Simulation summary

Al2Ca3Si3O12 in Ia-3d by PBE+D3 => volume 10.5 Å³ per atom [expt.: volume = 10.38 Å³/atom (diffraction)]
HgBa2S5 in Pnma by GGA-PBEsol => volume 26.7 Å³ per atom [expt.: volume = 27.67 Å³/atom (293 K, diffraction)]
caesium tetrachloromercurate (Cs2HgCl4) in Pnma by GGA-PBE => volume 39.5 Å³ per atom [expt.: volume = 35.76 Å³/atom (295 K, diffraction)]
silver(I) phosphate (Ag3PO4) in P-43n by GGA-PBE => volume 14.2 Å³ per atom [expt.: volume = 13.68 Å³/atom (diffraction)]
MgZn2-type Al2Hf by RPBE => volume 17.7 Å³ per atom
alpha-caesium chloride by HSEsol => volume 33.8 Å³ per atom [expt.: volume = 34.84 Å³/atom (diffraction)]
α-Na2B4O7 in P-1 by revPBE+D3 => volume 11.4 Å³ per atom [expt.: volume = 10.13 Å³/atom (diffraction)]
cubic Laves phase Pt2Pr by GGA-PBE => volume 20.0 Å³ per atom [expt.: volume = 19.09 Å³/atom (diffraction)]
NbF5 in C2/m by r²SCAN => volume 14.3 Å³ per atom [expt.: volume = 14.72 Å³/atom (diffraction)]
scheelite-type BaMoO4 in I41/a by revPBE+D3 => volume 17.0 Å³ per atom [expt.: volume = 16.67 Å³/atom (298 K, diffraction)]
pentaniobium trisilicide (Nb5Si3) in I4/mcm by PBE0 => volume 15.9 Å³ per atom [expt.: volume = 16.03 Å³/atom (diffraction)]
copper diphosphide (CuP2) in P2_1/c by GGA-PBE => volume 16.3 Å³ per atom [expt.: volume = 16.14 Å³/atom (diffraction)]
Fe2BP3O12 in P63/m by revPBE => volume 12.4 Å³ per atom [expt.: volume = 11.49 Å³/atom (293 K, diffraction)]
rock-salt potassium bromide in Fm-3m by r2SCAN+D3 => volume 35.1 Å³ per atom [expt.: volume = 35.69 Å³/atom (diffraction)]
CaPtO3 in Cmcm by rVV10 => volume 11.9 Å³ per atom [expt.: volume = 11.40 Å³/atom (diffraction)]
RbOs2O6 in Fd-3m by LDA => volume 14.0 Å³ per atom [expt.: volume = 14.37 Å³/atom (300 K, diffraction)]
rock-salt rubidium iodide in Fm-3m by optB86b-vdW => volume 48.7 Å³ per atom [expt.: volume = 49.21 Å³/atom (diffraction)]
europium trifluoride (EuF3) in Pnma by PET-OMat (a learned potential that was trained on PBE), at its own relaxed structure and not DFT's => volume 13.7 Å³ per atom [expt.: volume = 12.74 Å³/atom (diffraction)]
rock-salt europium(II) oxide by r²SCAN => volume 16.1 Å³ per atom [expt.: volume = 17.01 Å³/atom (diffraction)]
Bi2Mg2Ca in P-3m1 by r2SCAN0 => volume 29.8 Å³ per atom [expt.: volume = 29.76 Å³/atom (diffraction)]
AuLaSb2 in P4/nmm by r2SCANh => volume 26.4 Å³ per atom [expt.: volume = 25.66 Å³/atom (diffraction)]
paraelectric antimony sulfide iodide in Pnma by revPBE (remark: it relaxed far from the starting structure) => volume 52.2 Å³ per atom [expt.: volume = 29.73 Å³/atom (diffraction)]
pentavanadium trisilicide (V5Si3) in I4/mcm by vdW-DF-cx => volume 12.8 Å³ per atom [expt.: volume = 13.21 Å³/atom (diffraction)]
caesium silver antimony chloride double perovskite in Fm-3m by RPBE => volume 34.8 Å³ per atom [expt.: volume = 30.32 Å³/atom (213 K, diffraction)]
AsSeI in P21/c by LAK => volume 35.7 Å³ per atom [expt.: volume = 30.09 Å³/atom (diffraction)]
hexagonal Pd2Ge in P-62m by optB88-vdW => volume 15.4 Å³ per atom
Cs3Bi2I6Cl3 in P-3m1 by r2SCANh => volume 43.4 Å³ per atom
La3Si2 in P4/mbm by HSE06 => volume 28.2 Å³ per atom
matlockite-type barium fluoride chloride by HSE06 => volume 23.6 Å³ per atom [expt.: volume = 23.25 Å³/atom (diffraction)]
BiPbO2Cl in Cmcm by vdW-DF3-opt2 => volume 19.6 Å³ per atom [expt.: volume = 19.49 Å³/atom (diffraction)]
Td-tungsten telluride by HSE06 => volume 28.7 Å³ per atom
delafossite CuLaO2 by r2SCAN+D4 => volume 18.0 Å³ per atom [expt.: volume = 18.10 Å³/atom (diffraction)]